Experiment gives Al2O3 (R-3c) a thermal conductivity of 35 W/(m K) (α, ceramic, 273 K). When α-Al2O3 (R-3c) is calculated with Boltzmann equation in r2SCAN, the share of the lattice thermal conductivity that is tunnelling between modes at 300 K by the Boltzmann equation in r2SCAN is 1.71 %, the ratio of the lattice thermal conductivity in r2SCAN at 300 K in the best direction to that in the worst is 1.1, the lattice thermal conductivity in r2SCAN at 300 K in the worst direction is 34.64 W/(m K), the mean width of the phonons, as a share of their frequency, in r2SCAN at 300 K is 0.7 % and the mean lattice thermal conductivity at 300 K by the Boltzmann equation in r2SCAN is 35.81 W/(m K).

When Ag2InAlSe4 (I-4) is calculated with Boltzmann equation in r2SCAN+rVV10, the share of the lattice thermal conductivity that is tunnelling between modes at 300 K by the Boltzmann equation in r2SCAN is 24.00 %, the ratio of the best direction's lattice thermal conductivity to the worst's at 300 K by the Boltzmann equation in r2SCAN is 1.21, the lattice thermal conductivity in its worst direction at 300 K by the Boltzmann equation in r2SCAN is 0.44 W/(m K), the mean width of the phonons, as a share of their frequency, at 300 K by the Boltzmann equation in r2SCAN is 6.10 % and the mean lattice thermal conductivity at 300 K by the Boltzmann equation in r2SCAN is 0.50 W/(m K).

When delafossite LuAgO$_2$ is calculated with Boltzmann equation in r2SCAN, the share of the lattice thermal conductivity that is tunnelling between modes at 300 K by the Boltzmann equation in r2SCAN is 0.82 %, the ratio of the best direction's lattice thermal conductivity to the worst's at 300 K by the Boltzmann equation in r2SCAN is 1.25, the lattice thermal conductivity in its worst direction at 300 K by the Boltzmann equation in r2SCAN is 11.65 W/(m K), the mean width of the phonons, as a share of their frequency, at 300 K by the Boltzmann equation in r2SCAN is 2.14 % and the mean lattice thermal conductivity in r2SCAN at 300 K is 12.6 W/(m K).

We ran Boltzmann equation in r2SCAN on inverse perovskite Sr$_3$GeO (Pnma, orthorhombic) and found that its share of the lattice thermal conductivity that is tunnelling between modes at 300 K by the Boltzmann equation in r2SCAN is 15.38 %, its ratio of the lattice thermal conductivity in r2SCAN at 300 K in the best direction to that in the worst is 1.08, its lattice thermal conductivity in r2SCAN at 300 K in the worst direction is 1.94 W/(m K), its mean width of the phonons, as a share of their frequency, in r2SCAN at 300 K is 2.8 % and its mean lattice thermal conductivity at 300 K by the Boltzmann equation in r2SCAN is 2.01 W/(m K).

In experiments on Cu2ZnSnS4 (I-42m), the thermal conductivity is 3 W/(m K) (300 K, measured total conductivity of a poor electrical conductor). When Cu2ZnSnS4 (I-42m) is calculated with Boltzmann equation in r2SCAN, the share of the lattice thermal conductivity that is tunnelling between modes at 300 K by the Boltzmann equation in r2SCAN is 1.62 %, the ratio of the best direction's lattice thermal conductivity to the worst's at 300 K by the Boltzmann equation in r2SCAN is 1.05, the lattice thermal conductivity in its worst direction at 300 K by the Boltzmann equation in r2SCAN is 9.51 W/(m K), the mean width of the phonons, as a share of their frequency, at 300 K by the Boltzmann equation in r2SCAN is 1.98 %, the mean lattice thermal conductivity at 300 K by the Boltzmann equation in r2SCAN is 9.84 W/(m K) and the mean lattice thermal conductivity in r2SCAN at 300 K in grains of 20 nm is 2.12 W/(m K).

We ran Boltzmann equation in r2SCAN on CuIn$_3$P$_2$S$_2$ (P-4m2, tetragonal) and found that its share of the lattice thermal conductivity that is tunnelling between modes at 300 K by the Boltzmann equation in r2SCAN is 1.21 %, its ratio of the lattice thermal conductivity in r2SCAN at 300 K in the best direction to that in the worst is 1.28, its lattice thermal conductivity in r2SCAN at 300 K in the worst direction is 6.40 W/(m K), its mean width of the phonons, as a share of their frequency, in r2SCAN at 300 K is 1.7 % and its mean lattice thermal conductivity at 300 K by the Boltzmann equation in r2SCAN is 7.60 W/(m K).

When La$_2$WN$_3$ (Immm, orthorhombic) is calculated with Boltzmann equation in r2SCAN, the share of the lattice thermal conductivity that is tunnelling between modes at 300 K by the Boltzmann equation in r2SCAN is 3.49 % and the mean width of the phonons, as a share of their frequency, at 300 K by the Boltzmann equation in r2SCAN is 3.37 %.

When Ga$_4$SnSb$_2$Se (I-42m, tetragonal) is calculated with Boltzmann equation in r2SCAN, the share of the lattice thermal conductivity that is tunnelling between modes at 300 K by the Boltzmann equation in r2SCAN is 0.92 %, the ratio of the best direction's lattice thermal conductivity to the worst's at 300 K by the Boltzmann equation in r2SCAN is 1.19, the lattice thermal conductivity in its worst direction at 300 K by the Boltzmann equation in r2SCAN is 8.71 W/(m K), the mean width of the phonons, as a share of their frequency, at 300 K by the Boltzmann equation in r2SCAN is 0.78 % and the mean lattice thermal conductivity in r2SCAN at 300 K is 9.8 W/(m K).

When In$_4$Te$_3$ (tetraindium tritelluride) (Pnnm, orthorhombic) is calculated with Boltzmann equation in r2SCAN+rVV10, the share of the lattice thermal conductivity that is tunnelling between modes at 300 K by the Boltzmann equation in r2SCAN is 17.00 %, the ratio of the best direction's lattice thermal conductivity to the worst's at 300 K by the Boltzmann equation in r2SCAN is 1.84, the lattice thermal conductivity in its worst direction at 300 K by the Boltzmann equation in r2SCAN is 0.49 W/(m K), the mean width of the phonons, as a share of their frequency, at 300 K by the Boltzmann equation in r2SCAN is 3.60 % and the mean lattice thermal conductivity at 300 K by the Boltzmann equation in r2SCAN is 0.67 W/(m K).

When Bi2TiO5 (Cmc21) is calculated with Boltzmann equation in r2SCAN, the share of the lattice thermal conductivity that is tunnelling between modes at 300 K by the Boltzmann equation in r2SCAN is 35.58 %, the ratio of the lattice thermal conductivity in r2SCAN at 300 K in the best direction to that in the worst is 1.39, the lattice thermal conductivity in r2SCAN at 300 K in the worst direction is 1.12 W/(m K), the mean width of the phonons, as a share of their frequency, in r2SCAN at 300 K is 6.1 % and the mean lattice thermal conductivity at 300 K by the Boltzmann equation in r2SCAN is 1.33 W/(m K).

We ran Boltzmann equation in r2SCAN on Mg$_2$InAsN$_4$ (Pmn2$_1$, orthorhombic) and found that its share of the lattice thermal conductivity that is tunnelling between modes at 300 K by the Boltzmann equation in r2SCAN is 0.42 %, its ratio of the best direction's lattice thermal conductivity to the worst's at 300 K by the Boltzmann equation in r2SCAN is 1.31, its lattice thermal conductivity in r2SCAN at 300 K in the worst direction is 30.0 W/(m K), its mean width of the phonons, as a share of their frequency, at 300 K by the Boltzmann equation in r2SCAN is 0.55 % and its mean lattice thermal conductivity at 300 K by the Boltzmann equation in r2SCAN is 36.19 W/(m K).

We ran Boltzmann equation in r2SCAN on stannite CuZn$_2$GaSe$_4$ and found that its share of the lattice thermal conductivity that is tunnelling between modes at 300 K by the Boltzmann equation in r2SCAN is 1.86 %, its ratio of the best direction's lattice thermal conductivity to the worst's at 300 K by the Boltzmann equation in r2SCAN is 1.09, its lattice thermal conductivity in its worst direction at 300 K by the Boltzmann equation in r2SCAN is 9.13 W/(m K), its mean width of the phonons, as a share of their frequency, at 300 K by the Boltzmann equation in r2SCAN is 1.37 % and its mean lattice thermal conductivity in r2SCAN at 300 K is 9.4 W/(m K).

When Zn2PN3 (Cmc21) is calculated with Boltzmann equation in r2SCAN, the share of the lattice thermal conductivity that is tunnelling between modes at 300 K by the Boltzmann equation in r2SCAN is 0.64 %, the ratio of the best direction's lattice thermal conductivity to the worst's at 300 K by the Boltzmann equation in r2SCAN is 1.25, the lattice thermal conductivity in its worst direction at 300 K by the Boltzmann equation in r2SCAN is 26.96 W/(m K), the mean width of the phonons, as a share of their frequency, at 300 K by the Boltzmann equation in r2SCAN is 1.06 %, the mean lattice thermal conductivity at 300 K by the Boltzmann equation in r2SCAN is 30.06 W/(m K) and the mean lattice thermal conductivity in r2SCAN at 300 K in grains of 20 nm is 4.36 W/(m K).

We ran Boltzmann equation in r2SCAN on perovskite bismuth indate (Pna2$_1$, orthorhombic) and found that its share of the lattice thermal conductivity that is tunnelling between modes at 300 K by the Boltzmann equation in r2SCAN is 14.84 %, its ratio of the best direction's lattice thermal conductivity to the worst's at 300 K by the Boltzmann equation in r2SCAN is 1.19, its lattice thermal conductivity in its worst direction at 300 K by the Boltzmann equation in r2SCAN is 2.82 W/(m K), its mean width of the phonons, as a share of their frequency, at 300 K by the Boltzmann equation in r2SCAN is 4.06 % and its mean lattice thermal conductivity in r2SCAN at 300 K is 3.05 W/(m K).

We ran Boltzmann equation in r2SCAN on parawollastonite (calcium metasilicate) (P2$_1$/c, monoclinic) and found that its share of the lattice thermal conductivity that is tunnelling between modes at 300 K by the Boltzmann equation in r2SCAN is 16.95 %, its lattice thermal conductivity in r2SCAN at 300 K in the worst direction is 3.37 W/(m K) and its mean width of the phonons, as a share of their frequency, at 300 K by the Boltzmann equation in r2SCAN is 1.98 %.

When ordered CdSn$_{0.5}$Si$_{0.5}$As$_2$ (I-4, tetragonal) is calculated with Boltzmann equation in r2SCAN, the share of the lattice thermal conductivity that is tunnelling between modes at 300 K by the Boltzmann equation in r2SCAN is 1.16 %, the ratio of the lattice thermal conductivity in r2SCAN at 300 K in the best direction to that in the worst is 1.09, the lattice thermal conductivity in r2SCAN at 300 K in the worst direction is 5.86 W/(m K), the mean width of the phonons, as a share of their frequency, in r2SCAN at 300 K is 1.2 % and the mean lattice thermal conductivity at 300 K by the Boltzmann equation in r2SCAN is 6.20 W/(m K).